Li2AgPb (F-43m): calculated and measured properties

### Volume
| source | value | notes |
|---|---|---|
| r²SCAN | 18.71 Å³/atom | calculated |
| PET-OMAD-S (machine-learned potential) | 18.25 Å³/atom | calculated |
| GGA-PBEsol | 18.2 Å³/atom | calculated |
| SCAN | 18.28 Å³/atom | calculated |
| rev-vdW-DF2 | 19.46 Å³/atom | calculated |
| DFT-LDA | 17.41 Å³/atom | calculated |
| RPBE+SOC | 20.05 Å³/atom | calculated |
| PBEsol+D3(BJ) | 17.07 Å³/atom | calculated |
| GGA-PBE | 19.13 Å³/atom | calculated |
| PET-MAD-S 1.6 (machine-learned potential) | 18.86 Å³/atom | calculated |
| PET-OMat-S (machine-learned potential) | 19.24 Å³/atom | calculated |
| WC | 18.47 Å³/atom | calculated |
| measured | 18.61 Å³/atom | diffraction |

### Lattice constant a
| source | value | notes |
|---|---|---|
| GGA-PBE | 6.739 Å | calculated |
| GGA-PBEsol | 6.628 Å | calculated |
| measured | 6.678 Å | Li2EX series |